Compound	Space group	Case	Method	Remark	Result	experiment
VNiSi	F4̄3m	-	PBEsol	-	lattice parameter along the a axis 5.420 angstrom; D_calc 5.744 g cm⁻³; mean nearest-neighbour distance 2.347 angstrom	-
PbSi₅Ge₆	Cm	-	PBE	-	theoretical band gap Eg 0.0 eV	-
full-Heusler MnCo₂Si	-	-	PW91	-	net magnetic moment μ 1.2 μB per atom	saturation moment per atom 1.225 μB
HfRhGe	P6̄2m	-3% biaxial strain in the (10-10) plane	PBEsol	-	mean atomic volume 16 Å3/atom	-
HfZrVS6	P3m1	on the lattice of HfZrVSe6	PBE+D3(BJ)	-	net magnetic moment μ 0.1 μB per atom	-
Mo₃IrCuAl₃	P3m1	-	PBE	-	mean atomic volume 16 Å3/atom	-
YAgSTe	Pmm2	+2% biaxial strain in the (001) plane	PBE0@PBE	-	theoretical minimum direct band gap 2.090 eV	-
orthorhombic NiGe	Pnma	+2.4% uniaxial strain along [100]	MACE-MPA-0 (machine-learned potential)	-	E_strain 2.148 meV per atom; stress along the uniaxial loading direction (positive for tension) 2.103 GPa	-
Al₂AsSb	P4̄m2	+1% biaxial strain in the (001) plane	GW (G0W0@PBE)	-	theoretical band gap Eg 1.1 eV	-
cubic PbTiO₃	Pm3̄m	started as Pm-3m	PBE	doubtful: it includes the strain energy of another functional's geometry	enthalpy of formation -2.2 eV atom⁻¹	PbTiO3 (distorted CaTiO3 type, P4mm): formation enthalpy -286.5 kcal/mol (298 K)
HfNbSiGe	Pmmm	-	PBE	-	D_calc 8.908 g cm⁻³; mean nearest-neighbour distance 2.667 angstrom; lattice parameter along the a axis 3.764 angstrom; b lattice parameter 4.814 angstrom; length of lattice vector c 7.657 angstrom; average of the 12 shortest interatomic distances from the Nb site 2.916 angstrom	-
Ni₆In₂BiSb	Pmm2	+0.5% biaxial strain in the (100) plane	r²SCAN	-	largest Sb–ligand distance in the first coordination shell 2.720 angstrom; out-of-plane strain ε⊥ for the (100) orientation -0.491 %	-